[PBE0] ZrSe2 (R-3m, rhombohedral): calculated smallest direct gap = 2.460 eV; vs experimental value: ZrSe2 (P-3m1): smallest direct gap = 1.61 eV
[r2SCAN+SOC] PbHgAu2Te4 (I-42m, tetragonal): calculated band gap = 0.00 eV
[r2SCAN] InMgZr2 (Cmmm, orthorhombic): density of states within about 0.2 eV of the Fermi level = 0.716 states/eV per atom, mean Fermi velocity = 3.680 10⁵ m/s, Drude plasma energy (mean over directions) = 4.060 eV, resistivity times mean free path, ρλ (mean over directions) = 14.22 10⁻¹⁶ Ω m²
[B3LYP] Al2BP2As (P3m1, trigonal): calculated band gap = 2.52 eV
[r2SCAN] Zn3HgMg2O6 (P3m1, trigonal) (remark: doubtful: the gap is so narrow that the bands may be inverted): hole mass (harmonic mean over directions) = 0.602 m_e
[PBEsol] Al3CuSc2 (P-6m2, hexagonal): density of states within about 0.2 eV of the Fermi level = 0.585 states/eV per atom, shear modulus (Hill average) = 64.49 GPa, Young's modulus (Hill average) = 156.8 GPa, Drude plasma energy (mean over directions) = 4.119 eV, Drude plasma energy (in the basal plane) = 3.862 eV, resistivity times mean free path, ρλ (mean over directions) = 13.29 10⁻¹⁶ Ω m²
[PET-OMAD-S (machine-learned potential)] ZnIn2Se4 (P-42m): formation energy = -0.56 eV per atom
[HSE06] FeMn (Pmmn, orthorhombic): density of states within about 0.4 eV of the Fermi level = 0.800 states/eV per atom
[PET-OMat-S+D3(BJ) (machine-learned potential)] Cd3ZnSe4 (R3m): lowest optical phonon at the zone centre (negative if imaginary) = 26.57 cm⁻¹
[rev-vdW-DF2] Sc3SiTe2 (Immm, orthorhombic) (remark: without LO-TO splitting): highest zone-center phonon = 336 cm⁻¹
[PBEsol] PdPt2Te3Se3 (R3): formation energy = -0.38 eV per atom
[HISS] Na2BaSiTe4 (I-42m), on the lattice of Na2BaSiSe4: calculated band gap = 1.69 eV
[r2SCAN] Zn2Ni2LaMg (P-3m1, trigonal): formation energy = -0.28 eV per atom
[PET-OMat-S (machine-learned potential)] GaInPSb (Pmm2, orthorhombic): formation energy = -0.15 eV per atom
[WC] InAuTi (F-43m, cubic), +3% biaxial strain in the (001) plane, other dimensions held: calculated band gap = 0.34 eV
[r2SCAN0] K3GeSe3 (C2/m, monoclinic), -3.6% biaxial strain in the (010) plane, other dimensions held: calculated smallest direct gap = 3.860 eV
[r2SCAN] SnCuAg2 (Amm2, orthorhombic): volume = 18.2 Å³ per atom
[r2SCAN+SOC] AgBSe2 (I-42d) (remark: doubtful: it includes the strain energy of another functional's geometry): formation energy = -0.13 eV per atom
[SCAN] PtRh3 (Pm-3m, cubic): volume = 13.8 Å³ per atom
[Hartree-Fock] Fr2AsCl5 (I4mm, tetragonal), +1.5% biaxial strain in the (001) plane: calculated band gap = 10.18 eV
[r2SCAN] Ge3SiC4 (Pm, monoclinic): density of states within about 0.2 eV of the Fermi level = 0.208 states/eV per atom
[HLE16] CdGa2Te4 (P-42m): calculated band gap = 1.18 eV
[r2SCAN] Ba2Sr2Pd (P4/mmm): resistivity from phonons at 300 K (in the basal plane) = 30.91 μΩ cm, resistivity from phonons at 300 K (along c) = 49.73 μΩ cm, electron-phonon coupling constant λ = 0.188, electrons' mean free path at 300 K = 10.63 nm
[r2SCAN+rVV10] ZnHgS2 (Cm, monoclinic): electron effective mass = 0.11 electron masses